DFT results

HSE run on wurtz-stannite Cu2MgSiS4, Cd atom occupying a Cu lattice site (Cd_Cu), 1/8 substitution finished: calculated widest gap near the Fermi level = 2.363 eV, calculated gap between filled and empty levels = 0.000 eV; vs experiment: undoped Cu2MgSiS4 (Pmn21): band gap = 3.2 eV (powder, UV/Vis/NIR diffuse reflectance)
HSE run on (0 0 1)-oriented Ti6CN2 surface (P42/mnm, #136), 13.7-Å-thick slab finished: calculated band gap = 0.0 eV